Calculated properties

formula & space group & case & functional & remark & result & experimental value \\
\hline
ordered CuIn$_{0.5}$Ga$_{0.5}$O$_2$ & No. 164 & +1.2% (0001) biaxial strain & MACE-MPA-0 (machine-learned potential) & - & volume 13.2 Å³ per atom & - \\
LiCoNbO4 & P4322 & - & HSE03 & - & calculated band gap 2.80 eV & - \\
MnLi$_2$F$_5$ & No. 15 & uniaxially strained by +1% along [010] & TPSS & not the ground state & net moment 0.50 μB per atom & - \\
AgLuAs$_4$O$_{12}$ & No. 2 & - & PBEsol & - & volume 14.0 Å³ per atom & - \\
Hf4Zr4C3N5 & Cm & +3.6% shear strain between [100] and [010] & vdW-DF-C09 & - & calculated band gap 0.00 eV & - \\
ordered Zr$_{0.5}$Ti$_{0.5}$SnSe$_4$ & No. 10 & - & r2SCAN+rVV10 & - & density of states within about 0.4 eV of the Fermi level 0.225 states/eV per atom & - \\
BaSr2Sn3O9 & P4/mmm & - & HSE06 & - & calculated smallest direct gap 3.571 eV & - \\
Ta$_3$Hf & No. 65 & - & PBEsol & - & density of states within about 0.2 eV of the Fermi level 1.476 states/eV per atom & - \\
MoGeC2 & P3m1 & - & PBEsol & - & density 6.524 g/cm³; mean distance to the nearest neighbour 1.976 Å; lattice constant a 3.187 Å; lattice constant c 11.14 Å; mean distance from the Ge site to its 4 nearest neighbours 1.972 Å & - \\
lanthanum dihydride & No. 136 & - & PBE+D4 & - & volume 15.9 Å³ per atom & LaH2 (Fm-3m): volume = 15.09 Å³/atom (diffraction) \\
TaHf$_2$C$_3$ & No. 12 & - & r2SCAN & - & volume 12.0 Å³ per atom & - \\
NiCo$_3$ & No. 221 & - & r2SCAN & - & net moment 1.54 μB per atom & - \\
Ni$_3$Pt & No. 47 & uniaxially strained by +2.4% along [010] & PBE & - & net moment 0.56 μB per atom & unstrained Ni0.75Pt0.25 (alloy): saturation moment per atom = 0.44 μB \\
Al$_6$Co$_2$Pt & No. 123 & at 2 gigapascals & PBE & - & lattice constant a 4.171 Å; lattice constant c 8.106 Å; density 5.592 g/cm³; mean distance to the nearest neighbour 2.464 Å; shortest distance from Al to its first shell of neighbours 2.452 Å; longest distance from Al to its first shell of neighbours 2.949 Å & - \\
SnF2 & P41212 & started as P41212 & HSE06@PBE & - & calculated smallest direct gap 4.891 eV & - \\
ordered Hg$_{0.125}$Cd$_{0.875}$S$_{0.75}$Te$_{0.25}$ & No. 156 & - & PBE+D3(BJ) & - & volume 27.0 Å³ per atom & - \\